When PbSe (Fm-3m) is measured, the volume is 28.71 Å³/atom (diffraction). PbSe [Cmcm] was studied in rev-vdW-DF2, where its volume equals 29 Å^3/atom.
Within PBEsol, HgZnSTe [P3m1] is found to have a volume of 26 Å^3/atom.
RuCoAl2 intermetallic [I4/mmm] (+1% uniaxial strain parallel to [100]) was studied in PBEsol, where its volume equals 12 Å^3/atom.
Within PET-MAD-S 1.6 (machine-learned potential), Ta4VCN4 [Cm] is found to have a volume of 11 Å^3/atom.
Within MACE-MPA-0 (machine-learned potential), the cadmium zinc sulfide Cd2ZnS3 [P3m1] is found to have a volume of 24 Å^3/atom.
Within MACE-MPA-0 (machine-learned potential), cesium silver antimony iodide (Cs2AgSbI6) [P4/mmm] is found to have a volume of 46 Å^3/atom.
ordered Hf0.5Ti0.5GeSi [F222] (under biaxial strain of +2.4% in the (001) plane) was studied in r²SCAN, where its volume equals 16 Å^3/atom.
Within r²SCAN, the tantalum telluride Ta3Te4 [P6_3/m] is found to have a volume of 26 Å^3/atom.
ordered AlP0.5As0.5 [P3m1] (under 2 GPa) was studied in PBE, where its volume equals 22 Å^3/atom.
Within PET-MAD-S 1.6+D3(BJ) (machine-learned potential), Al7N2P3As2 [Cm] (at 6 GPa) is found to have a volume of 16 Å^3/atom.
In the lab, MgO (Fm-3m) shows a volume of 9.35 Å³/atom (300 K, diffraction). B4 magnesium oxide was studied in PET-OMAD-S (machine-learned potential), where its volume equals 12 Å^3/atom.
Within PBE, HfGe3O8 [C2/m] is found to have a volume of 11 Å^3/atom.
Within vdW-DF-cx, ordered In0.5Ga0.5As [P3m1] is found to have a volume of 26 Å^3/atom.
Within MACE-MPA-0 (machine-learned potential), Hf4ZrCN4 [Imm2] (-1.6% biaxial strain in the (001) plane) is found to have a volume of 12 Å^3/atom.
YScSi2O7 [C2/m] (C2 chemical order, 67% hetero-pairs) was studied in PBEsol, where its volume equals 12 Å^3/atom.
Within rSCAN, the hafnium titanium nickel silicide HfTi2Ni2Si3 [Pm] (under biaxial strain of +3% in the (001) plane) is found to have a volume of 15 Å^3/atom.
As measured, unstrained Zn2SiO4 (R-3) has a volume of 12.52 Å³/atom (diffraction). zinc silicate (Zn2SiO4) [I-42d] (under biaxial strain of -3% in the (001) plane) was studied in SevenNet-0 (machine-learned potential), where its volume equals 12 Å^3/atom.
ordered In0.5Al0.5SnO3 [R3] (under biaxial strain of +1% in the (0001) plane) was studied in PET-OMat-S+D3(BJ) (machine-learned potential), where its volume equals 13 Å^3/atom.
Within r2SCAN+SOC, the hafnium titanium nitride HfTi2N3 [P2/m] is found to have a volume of 10 Å^3/atom.
LaYPt4Si4 [Cmmm] (+0.5% uniaxial strain along [100]) was studied in r²SCAN, where its volume equals 18 Å^3/atom.
Within PET-MAD-S 1.6+D3(BJ) (machine-learned potential), Ge2CO2 [I-4m2] (-2.4% biaxial strain in the (001) plane) is found to have a volume of 12 Å^3/atom.
Within PET-OMat-S (machine-learned potential), Hg3SeTe2 [I-4m2] is found to have a volume of 35 Å^3/atom.
Within PBE, MnCuCd2 [P4/mmm] (-2.4% biaxial strain in the (001) plane) is found to have a volume of 17 Å^3/atom.
the zirconium molybdenum carbide Zr3MoC4 [C2/m] (+4.5% uniaxial strain parallel to [001]) was studied in PBEsol, where its volume equals 12 Å^3/atom.
Within PBEsol, dititanium carbide (Ti2C) [Fd-3m] (under biaxial strain of +1% in the (001) plane) is found to have a volume of 13 Å^3/atom.
Cu2TlSe2 [I4/mmm] was studied in PBEsol, where its volume equals 20 Å^3/atom.
Ba2SbNbO6 [Amm2] was studied in r²SCAN, where its volume equals 15 Å^3/atom.
Within PBE+D3(BJ), W3TiS4Te4 [Pm] is found to have a volume of 21 Å^3/atom.
As measured, unstrained TiSi2 (Fddd) has a volume of 14.14 Å³/atom (diffraction). Within PBEsol, C49 TiSi2 [Cmcm] (+0.75% uniaxial strain along [010]) is found to have a volume of 14 Å^3/atom.
Experiment gives unstrained Cs (Im-3m) a volume of 110.45 Å³/atom (5 K, diffraction). cesium-I (-2.4% uniaxial strain parallel to [001]) was studied in PET-OMAD-S (machine-learned potential), where its volume equals 111 Å^3/atom.
Within PET-OMat-S+D3(BJ) (machine-learned potential), the lithium copper sulfide LiCuS [P6_3/mmc] is found to have a volume of 14 Å^3/atom.
Experimentally, Ti (Im-3m) has a volume of 17.68 Å³/atom (298 K, diffraction). Within PBE, body-centered cubic titanium is found to have a volume of 17 Å^3/atom.